DFT results

lithium aluminum selenide (LiAlSe2) [Pna2_1] was studied in r2SCAN+D4, where its volume equals 23.0 Å^3/atom.
Within r2SCAN, hexagonal TaBeB [P6$_3$/mmc] is found to have an enthalpy of formation of -0.71 eV atom⁻¹.
tetragonal BaMgSbF [P4/nmm] was studied in HSE06, where its calculated minimum direct energy gap equals 1.75 eV.
tetragonal YZrSb [I4/mmm] was studied in PET-OMat, where its (∂P/∂T)_V at 300 K (MLIP) equals 2.59 MPa/K.
Ba3Ga2O5Cl2 [I213] was studied in HSE06, where its calculated E$_g$ equals 5.18 eV.
Within r2SCAN, tetragonal Lu$_5$Y$_2$Pd$_4$Ag$_2$ [I4/mmm] (remark: the magnetic order is undecided) is found to have a magnetization M of 0.07 μB/atom.
alpha-TeO$_2$ was studied in HSE06, where its calculated minimum direct energy gap equals 4.21 eV. In the lab, TeO2 (P41212) shows a smallest direct gap of 3.79 eV (alpha-TeO2 (paratellurite), powder, diffuse reflectance spectroscopy).
FrH [Fm-3m] was studied in r2SCAN+rVV10, where its theoretical density equals 5.66 g cm⁻³ and its energy relative to competing phases equals -63 meV per atom.
Ti6InSe [Pm-3] was studied in r2SCAN, where its maximum on-site magnetic moment equals 0.48 Bohr magnetons, its J$_s$ equals 0.36 T, its magnitude of the spin polarization at the Fermi level equals 39 % and its energy change from FM to the most stable non-FM ordering equals 6.1 meV per magnetic atom.
hexagonal LiHg$_5$ [P$\bar{6}$2m] was studied in isotropic Eliashberg theory in PBEsol, where its superconducting T$_c$ within the isotropic approximation to Eliashberg theory equals 2.5 K.
Within PBEsol, from the optical spectrum, monoclinic Ca$_2$Pt$_2$Al [C2/c] (wavelength: 633, thickness: 10) is found to have a Drude plasma frequency of 2.65 eV.
hexagonal PaPtP [P$\bar{6}$m2] was studied in PBEsol, where its volume equals 18.4 Å^3/atom.
Li3BaCd2P3 [R3m] was studied in HSE06, where its calculated E$_g$ equals 1.49 eV.
hexagonal SrP [P$\bar{6}$2m] was studied in r2SCAN+rVV10 with independent particles and HSE06's gap, at long wavelengths, where its long-wavelength birefringence in the independent-particle approximation equals 0.463 and its zero-frequency IPA refractive index n(0) equals 2.60.
Within r2SCAN, NaBe2F5 [P321] is found to have an ε$_∞$ of 1.87.
rhombohedral BaMg$_2$RhH$_8$ [R$\bar{3}$m] was studied in r2SCAN+rVV10, from the optical spectrum, where its Drude plasma frequency equals 2.78 eV.
Within PBEsol, Sr2RuRh3 [R-3m] is found to have a maximum on-site magnetic moment of 0.61 Bohr magnetons, a J$_s$ of 0.11 T, a magnitude of the spin polarization at the Fermi level of 11 % and an energy change from FM to the most stable non-FM ordering of 10 meV per magnetic atom.
cubic RbClO$_4$ [F$\bar{4}$3m] was studied in r2SCAN, where its theoretical density equals 2.78 g cm⁻³, its energy relative to competing phases equals 53 meV per atom and its crystal binding energy relative to isolated atoms equals 2.94 eV atom⁻¹. As measured, RbClO4 (Pnma) has a density of 3.01 g/cm³.
Ca4BiAsI2 [R-3m] was studied in r2SCAN+rVV10, where its position of the strongest Raman peak equals 212 cm-1, its scattering efficiency S of the strongest band at Raman shifts above 50 cm⁻¹ equals 3322.6 10⁻⁹ per cm and steradian, its Raman efficiency summed over all non-longitudinal modes above 50 cm⁻¹ equals 4237.8 10⁻⁹ per cm and steradian, its integrated intensity of the strongest Raman peak relative to the total above 50 cm⁻¹ (LO modes excluded) equals 78 % and its frequency of the highest optical mode at q = 0 neglecting LO–TO splitting equals 223 cm-1.
Within HSE06, rhombohedral YGaS$_2$ [R$\bar{3}$m] is found to have an enthalpy of formation of -1.50 eV atom⁻¹.
Within r2SCAN+rVV10, chalcopyrite CuGaTe$_2$ is found to have a theoretical density of 5.99 g cm⁻³ and a crystal binding energy relative to isolated atoms of 3.36 eV atom⁻¹. Experiment gives CuGaTe2 (I-42d) a density of 5.87 g/cm³ (chalcopyrite) and a cohesive energy of 3.239 eV per atom (heat of atomization).
tetragonal K$_2$AgAsCl$_6$ [I4/m] was studied in r2SCAN+rVV10, where its volume equals 25.8 Å^3/atom.
rhombohedral LiDyIn$_2$Cl$_6$ [R3] was studied in r2SCAN (remark: 4f moments left out), where its magnetization M equals 0.00 μB/atom.
Within r2SCAN, of the electrons alone, at long wavelengths, Na4Ti3OsO12 [P21/c] is found to have a refraction index of 3.145 and a linear birefringence of 0.070.
tetragonal BiSI [P4/nmm] was studied in rev-vdW-DF2, where its volume equals 33.0 Å^3/atom. Measurements on BiSI (Pnma) find a volume of 29.62 Å³/atom (diffraction).
corundum-type Mg4Ta2O9 [P-3c1] was studied in HSE06, where its calculated minimum direct energy gap equals 5.97 eV.
Within LDA, rhombohedral LiICl$_6$ [R$\bar{3}$] is found to have a TDDFT absorption depth at 30.4 nm of 310.4 nm, a TDDFT absorption depth at 58.4 nm of 11.3 nm, a R(30.4 nm) from TDDFT of 0.29 %, a R(58.4 nm) from TDDFT of 9.9 % and a 1/e absorption depth at 30.4 nm normalised to that at 58.4 nm of 27.6.
Within r2SCAN+rVV10, orthorhombic IrSeBr [Pmmn] is found to have a magnetization M of 0.00 μB/atom.
Within r2SCAN, La2RuH4 [I4/mmm] is found to have a volume of 13.6 Å^3/atom.
monoclinic Cs$_2$I$_5$Br [P2$_1$/m] was studied in r2SCAN+rVV10, where its calculated E$_g$ equals 2.07 eV.
hexagonal TaB$_2$ was studied in PBEsol, Reuss's bound at 300 K, where its PBEsol Reuss bulk modulus K$_R$ at 300 K equals 306 GPa. In experiments on it, the bulk modulus is 336.3 GPa (AlB2-type hexagonal, powder, equation of state from high-pressure X-ray diffraction).
monoclinic CsSnCl$_3$ was studied in HSE06, where its calculated minimum direct energy gap equals 3.61 eV and its calculated E$_g$^SOC equals 3.55 eV. In the lab, it shows an optical gap of 3.33 eV (at room temperature, by UV-visible absorption spectroscopy, on a powder).